DFT results

- HfZrN$_2$ (P4/mmm): r2SCAN electronic density of states near the Fermi level (within about 0.2 eV) 0.297 states/eV per atom
- Zr$_2$HfC$_3$ (P$\bar{3}$m1): PW91 electronic density of states near the Fermi level (within about 0.2 eV) 0.148 states/eV per atom
- tungsten disulfide (WS$_2$) (P6$_3$/mmc), under uniaxial strain of +3% in the [11$\bar{2}$0] direction: PBE+D3(BJ) (remark: without LO-TO splitting) highest optical phonon frequency at Γ 433 1/cm [lab value: unstrained WS2 (P63/mmc): highest zone-centre phonon = 438.3 cm⁻¹ (powder, 300 K, infrared reflectance)]
- Sr3LaTaAl3O12 (Amm2): PW91 electronic density of states near the Fermi level (within about 0.4 eV) 0.253 states/eV per atom